* Hf3Ni2Si3 (Cmcm), -3% biaxial strain in the (001) plane: r2SCAN calculated band gap 0.00 eV
* K2SrGeI6 (P4/mmm), at 1.5 GPa: PBEsol calculated band gap 1.12 eV
* MoTe2, free-standing 2D crystal: LDA calculated band gap 1.24 eV
* NaBeAs (P63/mmc), started as P63mc: mBJ calculated band gap 2.32 eV
* HgBa2FeO4 (P4/mmm): RPBE calculated band gap 0.00 eV
* Nb3CN2 (Pmmn), -1% biaxial strain in the (001) plane: LDA calculated band gap 0.00 eV
* AuSe (P63/mmc): LDA calculated band gap 0.00 eV [observed: AuSe (β, C2/m): band gap = 0.7 eV (bulk)]
* HgSnS2 (P-6m2): PBE calculated band gap 0.00 eV
* BiSbSe2Te, free-standing 2D crystal: HSE06 calculated band gap 1.30 eV
* Hg3S2Se (P3m1): mBJ calculated band gap 0.24 eV
* B2NP (Cmm2), at 4.5 GPa: LDA calculated band gap 0.00 eV
* Ga4Al2P3Sb3 (P-4m2), P-4m2 order with 22% unlike pairs: HSE06 calculated band gap 1.00 eV
* In4Te2SeS (P3m1): r2SCAN+D3(BJ) calculated band gap 0.46 eV
* YGaScN3 (Cm), on the lattice of YGaAlN3: PBEsol calculated band gap 2.99 eV
* Bi2TaPO8 (Cm): PBEsol0 calculated band gap 4.80 eV
* Si4C3Ge (Cm), +2% uniaxial strain along [001]: PBEsol calculated band gap 0.00 eV
* YScInN3 (I4mm): RPBE calculated band gap 0.73 eV
* Pb3HgSnS5 (I4mm): HSEsol calculated band gap 0.00 eV
* Cd2STe (P3m1): HSEsol calculated band gap 0.84 eV
* WMoSe4 (P-3m1), +3% biaxial strain in the (0001) plane: HSE06@PBE calculated band gap 1.12 eV [observed: Mo0.5W0.5Se2 (monolayer, P63/mmc): optical gap = 1.63 eV (monolayer, 12 K, photoluminescence)]
* Hg3ZnS3Se (Pm): PBE0 calculated band gap 1.60 eV
* Ge5Se4Te (C2/m), at 0.5 GPa: r2SCAN (remark: doubtful: the gap is so narrow that the bands may be crossed or inverted) calculated band gap 0.14 eV
* hcp In (P63/mmc): LDA calculated band gap 0.00 eV [observed: In (I4/mmm): band gap = 0 eV (a metal, no gap)]
* bcc Cu: PBE+D3 calculated band gap 0.00 eV [observed: Cu (Fm-3m): band gap = 0 eV (a metal, no gap)]
* cubic perovskite SnTiO3: HSE06 calculated band gap 1.99 eV [observed: SnTiO3 (R-3): band gap = 1.82 eV (powder, diffuse reflectance)]
* Mo2Co (Fm-3m), at 5 GPa: LDA calculated band gap 0.00 eV
* InGa4P5 (I-4): PBEsol0 calculated band gap 2.93 eV
* HfTi3Si4 (Pmmm), +2% uniaxial strain along [010], other dimensions held: PBEsol calculated band gap 0.00 eV
* LiMgN (Pnma), -4.5% biaxial strain in the (100) plane: PBEsol calculated band gap 2.06 eV [observed: unstrained LiMgN (alloy, Fm-3m): band gap = 3.2 eV (photoacoustic spectroscopy)]
* TaNbCo6 (P4/mmm), +1.2% biaxial strain in the (100) plane: PBE calculated band gap 0.00 eV
* SnBeS2 (Cm): LDA calculated band gap 1.22 eV
* Na6AsPS4Se4 (P1): HSE06@PBE calculated band gap 1.96 eV